Calculations on Hg substituting for Na in K2NaAlP2 [Ibam] (10% Hg) with RS-DDH yield a computed widest gap near the Fermi level of 1.055 eV, a net spin moment of the cell of 1 μB and a largest spin moment on one atom of 0.183 μB.
With HSE06+D3, we obtain for C2NH8Br [P21/m] a computed widest gap near the Fermi level of 6.231 eV and a computed gap between filled and empty levels of 6.231 eV.
Calculations on Ga₁₂In₄AsSe₁₅ [P1] with HSE06+D3(BJ) yield a computed widest gap near the Fermi level of 1.010 eV and a computed gap between filled and empty levels of 0.000 eV.
With DFT-r2SCAN, we obtain for a Cl dopant on an O site (site 2 of 2) in sodium ferrite [Pc] (1 in every 16 substituted) (remark: doubtful) a computed widest gap near the Fermi level of 1.156 eV.
With DFT-PBEsol, we obtain for Co₅Ta₄Sb₅ [I4̄] a computed widest gap near the Fermi level of 1.095 eV and a computed gap between filled and empty levels of 1.095 eV.
Calculations on a Li dopant on a Ga site in B1 gallium nitride (1 in every 27 substituted) with DFT-HSE06 yield a computed widest gap near the Fermi level of 2.172 eV and a computed gap between filled and empty levels of 0.000 eV. As measured, undoped GaN (wurtzite, P63mc) has a band gap of 3.3 eV.
Calculations on a neutral Se-on-Pt antisite in a sheet of PtSnHfSe₆ (calculated in a cell of 36 atoms) with DFT-r2SCAN yield a computed widest gap near the Fermi level of 1.116 eV and a computed gap between filled and empty levels of 1.116 eV.
With RS-DDH, we obtain for beta-bismuth niobate a computed widest gap near the Fermi level of 4.207 eV and a computed gap between filled and empty levels of 4.207 eV. In the lab, it shows an optical gap of 3.36 eV (at an unstated temperature, by diffuse reflectance, on a polycrystal).
With DD-PBE0, we obtain for a Pb dopant on a Bi site in BiCa₂SbO₆ [R3] (1 in every 4 substituted) a computed widest gap near the Fermi level of 2.057 eV, a computed gap between filled and empty levels of 1.443 eV, a net spin moment of the cell of 1 μB and a largest spin moment on one atom of 0.186 μB.
Calculations on F substituting for O in Na2LaO6I [R-3] (1 in 18) with DFT-r2SCAN (remark: doubtful) yield a computed widest gap near the Fermi level of 1.329 eV.
With r2SCAN+D3(BJ)-ATM, we obtain for an In dopant on a vanadium site in scandium vanadate [C2/c] (1 in every 4 substituted) (remark: doubtful) a computed widest gap near the Fermi level of 1.466 eV. Experiment gives undoped ScVO4 (I41/amd) an optical gap of 3.49 eV (77 K, lowest band of the luminescence excitation spectrum).
With DFT-PBEsol, we obtain for Bi₂Si₃O₈Br [P1] (dopant pair: middle) a computed widest gap near the Fermi level of 2.632 eV and a computed gap between filled and empty levels of 0.859 eV.
Calculations on a P dopant on an O site (site 3 of 4) in AlLa₃O₆ [Cmc2₁] (1 in every 24 substituted) with DFT-HSE06 yield a computed widest gap near the Fermi level of 2.461 eV, a computed gap between filled and empty levels of 1.629 eV, a net spin moment of the cell of 1 μB and a largest spin moment on one atom of 0.415 μB.
With PBE0, we obtain for a neutral O vacancy (5-fold site) in Ba2CuWO6 [I4/mmm] (30-atom cell) (remark: doubtful) a computed widest gap near the Fermi level of 0.353 eV and a computed gap between filled and empty levels of 0.000 eV.
With DFT-r2SCAN, we obtain for a neutral Rb vacancy defect in Zn₂TlRbSb₂ [P3̄m1] (calculated in a cell of 24 atoms) a computed widest gap near the Fermi level of 0.914 eV and a computed gap between filled and empty levels of 0.000 eV.
Calculations on a F dopant on an O site (next to 1 Cd and 3 Zn) in Zn₅CdO₆ [C222] (1 in every 12 substituted) with DFT-HSE06 yield a computed widest gap near the Fermi level of 1.677 eV and a computed gap between filled and empty levels of 0.000 eV.
Calculations on a F dopant on an O site (next to 2 Ge) in MnGdGe₂O₇ [Cmme] (1 in every 28 substituted) with DFT-HSE06 yield a computed widest gap near the Fermi level of 2.636 eV, a computed gap between filled and empty levels of 0.236 eV, a net spin moment of the cell of 45 μB and a largest spin moment on one atom of 6.938 μB.
Calculations on a Hg dopant on a Sb site in tellurantimony (antimony telluride) (1 in every 14 substituted) with DFT-HSE06 (remark: doubtful: the k-mesh, or the interpolation on it, may be too coarse) yield a computed widest gap near the Fermi level of 0.672 eV. As measured, undoped Sb2Te3 (rhombohedral, R-3m) has a band gap of 0.3 eV.
With DD-r2SCANH, we obtain for a neutral O vacancy defect in TaBiCa₂O₆ [R3̄] (calculated in a cell of 30 atoms) (remark: doubtful: the cells may differ in a second way, such as a distortion that only some of them made, so their differences needn't come from the stated change) a computed widest gap near the Fermi level of 2.480 eV and a computed gap between filled and empty levels of 2.480 eV.
With DFT-HSE06, we obtain for Sr2CdO3 [Immm] a computed widest gap near the Fermi level of 3.254 eV and a computed gap between filled and empty levels of 3.254 eV.
With optB86b-vdW, we obtain for Zn₂CsBO₃Cl₂ [R32] a computed widest gap near the Fermi level of 3.828 eV and a computed gap between filled and empty levels of 3.828 eV.
With DFT-r2SCAN, we obtain for Zn₃MgSe₂Te₂ [Cm] a computed widest gap near the Fermi level of 1.010 eV and a computed gap between filled and empty levels of 1.010 eV.
Calculations on Dion–Jacobson layered perovskite Nb₂BiCsO₇ with AM05 yield a computed widest gap near the Fermi level of 2.526 eV and a computed gap between filled and empty levels of 2.526 eV.
Calculations on a Cr dopant on a Ti site in beta-aluminum titanate (1 in every 6 substituted) with DFT-PBEsol (remark: doubtful) yield a computed widest gap near the Fermi level of 1.027 eV.
With DFT-r2SCAN, we obtain for a neutral S vacancy defect (site 3 of 6) in Zn₂Cd₅S₆Se [R3m] (calculated in a cell of 42 atoms) a computed widest gap near the Fermi level of 1.676 eV and a computed gap between filled and empty levels of 1.676 eV.
Calculations on Pb6S5Te [P-3m1] with DFT-HSE06 yield a computed widest gap near the Fermi level of 0.915 eV and a computed gap between filled and empty levels of 0.915 eV.
Calculations on SnBe₂SiAs₄ [I4̄] with DD-RSH-CAM yield a computed widest gap near the Fermi level of 1.296 eV and a computed gap between filled and empty levels of 1.296 eV.
With DFT-HSE06, we obtain for Au substituting for Pt (site 2 of 5) in Ti5Pt5Ge3Si2 [R3m] (6.67% Au) (remark: doubtful: the moment doesn't fit the electron count, so bands are partly filled on this k-mesh) a computed widest gap near the Fermi level of 1.342 eV, a computed gap between filled and empty levels of 0.000 eV, a net spin moment of the cell of 0.500 μB and a largest spin moment on one atom of 0.206 μB.
With DFT (LDA), we obtain for a neutral Ge vacancy in BaGeP2 [I-42d] (32-atom cell) a computed widest gap near the Fermi level of 0.256 eV and a computed gap between filled and empty levels of 0.061 eV.
Calculations on ZnCd₂Mg₂S₅ [Cm] with B3PW91 yield a computed widest gap near the Fermi level of 3.427 eV and a computed gap between filled and empty levels of 3.427 eV.
Calculations on HgZn2Se2Te [P3m1] with DFT-HSE06 yield a computed widest gap near the Fermi level of 0.884 eV and a computed gap between filled and empty levels of 0.884 eV.
Calculations on MgP4 [P-1] with DFT-r2SCAN yield a computed widest gap near the Fermi level of 0.766 eV and a computed gap between filled and empty levels of 0.766 eV.